First-principles data

compound  symmetry  system  theory  remark  result  measured
YMnO3  R3  -  revPBE  not the ground state  calculated band gap 0.55 eV  YMnO3 (hexagonal, P63cm): optical gap = 1.28 eV (single crystal, 298 K, absorption edge)
SnGe$_3$Si$_{12}$  #160  -  r2SCAN  -  lattice constant a 3.921 Å; lattice constant c 77.02 Å; density 3.272 g/cm³; mean distance to the nearest neighbour 2.379 Å; shortest distance from Ge to its first shell of neighbours 2.402 Å; longest distance from Ge to its first shell of neighbours 2.408 Å  -
zirconium niobium oxide (ZrNbO$_4$)  #115  -  LDA  -  volume 10.3 Å³/atom  -
RbNaTa2O6  P4/mmm  on the lattice of KNaTa2O6  HSE06@PBE  -  calculated band gap 3.94 eV  -
scandium gallium nitride (ScGaN$_2$)  #123  -  PBE  without LO-TO splitting  top optical phonon 530 cm-1  -
Sc$_2$F$_3$Br$_3$  #146  -  r2SCAN+D3(BJ)  -  mean electron mass 3.01 m_e  -
fcc molybdenum  -  -  MEAM (force field)  -  volume 15.7 Å³/atom  Mo (Im-3m): volume = 15.58 Å³/atom (diffraction)
TlBiSe$_2$ (thallium bismuth diselenide)  #166  (0001)-plane biaxial strain: +2%, cell clamped out of plane  PBE  doubtful: so small a gap may close between the k-points  calculated band gap 0.04 eV  -